Calculated properties

1. tetragonal Rb$_{2}$CdF$_{2}$Cl$_{2}$ (P4/mmm, #123): PBE0 calculated smallest direct gap 6.107 eV
2. monoclinic Ta$_{4}$VCN$_{4}$ (Cm, #8), +1.5% strain applied along the [001] axis: r2SCAN volume 10.6 Å³ per atom
3. MoTe$_{2}$ (molybdenum ditelluride), 2D slab: PBEsol ionization energy 4.94 eV
4. Ta (Im-3m): PW91 density of states within about 0.2 eV of the Fermi level 1.313 states/eV per atom, mean Fermi velocity 6.122 10⁵ m/s
5. tetragonal In$_{2}$PAs (P$\bar{4}$m2, #115): SevenNet-l3i5 (machine-learned potential) volume 28.0 Å³ per atom
6. hexagonal ZrOs$_{2}$ (P6$_{3}$/mmc, #194), biaxial ε$_{∥}$ = -1.2%, (0001) plane: PBEsol volume 16.3 Å³ per atom; vs experiment: unstrained ZrOs2 (P63/mmc): volume = 16.57 Å³/atom (diffraction)
7. monoclinic In$_{8}$N$_{7}$As (Cm, #8): PET-MAD-S 1.6 (machine-learned potential) (remark: without LO-TO splitting) highest zone-center phonon 578 cm⁻¹
8. orthorhombic AlB$_{2}$N$_{3}$ (Cmc2$_{1}$, #36), at 12 GPa: PBE volume 7.0 Å³ per atom
9. trigonal Li$_{6}$In$_{5}$Al (P3m1, #156): PET-OMAD-S (machine-learned potential) volume 18.7 Å³ per atom
10. orthorhombic TaW$_{3}$N$_{4}$ (Amm2, #38), (001) in-plane biaxial strain of +2%, no out-of-plane cell relaxation: PBE mean distance to the nearest neighbour 2.229 Å, shortest distance from N to its first shell of neighbours 2.216 Å, longest distance from N to its first shell of neighbours 2.274 Å
11. trigonal Cd$_{2}$Zn$_{2}$S$_{3}$Se (P3m1, #156): MACE-MPA-0 (machine-learned potential) lowest optical phonon at the zone centre (negative if imaginary) 33.44 cm⁻¹
12. tetragonal BaTiO$_{3}$ (barium titanium oxide) (P4mm, #99), fixed PbTiO$_{3}$ cell: GW (G0W0 from PBE) calculated band gap 3.60 eV; vs experiment: unstrained BaTiO3 (P4mm): band gap = 3.1 eV (single crystal)
13. trigonal Ge$_{5}$Si$_{3}$ (P3m1, #156): r2SCAN volume 21.7 Å³ per atom
14. orthorhombic Na$_{3}$Sb (sodium antimonide) (Pmm2, #25), at 4 GPa: r2SCAN lattice constant a 3.278 Å, lattice constant b 5.196 Å, lattice constant c 5.711 Å, density 3.256 g/cm³, mean distance to the nearest neighbour 3.132 Å, shortest distance from Sb to its first shell of neighbours 3.104 Å; vs experiment: Na3Sb (Na3As type, P63/mmc) at ambient pressure: density = 2.67 g/cm³
15. tetragonal CaNiGeH (P4/nmm, #129), biaxial ε$_{∥}$ = +1%, (100) plane: r2SCAN density of states within about 0.2 eV of the Fermi level 0.332 states/eV per atom
16. monoclinic copper germanium sulfide: optB88-vdW (remark: doubtful: the gap is so narrow that the bands may be crossed or inverted) calculated smallest direct gap 0.109 eV; vs experiment: band gap = 1.65 eV (powder, 295 K, quantum-efficiency edge)